First-principles data

When TlSbO2 (P2/c) is calculated with r2SCAN meta-GGA, the computed least direct gap is 1.68 eV.
When HfCs2F6 (P-3m1) is calculated with r2SCAN0, the volume is 19 Å³/atom. Experiment gives it a volume of 19.65 Å³/atom (diffraction).
When Mn3Ti (Fm-3m) is calculated with r2SCAN meta-GGA, the largest atomic moment is 3.73 μB, the magnetisation is 0.18 T and the size of the spin polarisation at Fermi level is 13 %.
We ran r2SCAN meta-GGA on TiCu2Se3 (Pmmn) and found that its computed least direct gap is 1.01 eV.
We ran r2SCAN+D4 on HfSeS (P3m1) and found that its formation energy is -1.7 eV/atom.
We ran r2SCAN meta-GGA on Zn13Na (Fm-3c) and found that its volume is 16 Å³/atom. Experiment gives it a volume of 16.55 Å³/atom (diffraction).
We ran r2SCAN meta-GGA on AlNa5KAs3 (C2/m) and found that its net magnetic moment is 0.0 μB/atom.
We ran r2SCAN meta-GGA on rutile HfO2 (P4_2/mnm) (temperature: 300, grain: 20) and found that its lattice thermal conductivity along c at 300 K by the Boltzmann equation in r2SCAN is 34.47 W/(m K). In experiments on HfO2 (phase not stated), the thermal conductivity is 1.67 W/(m K) (311 K).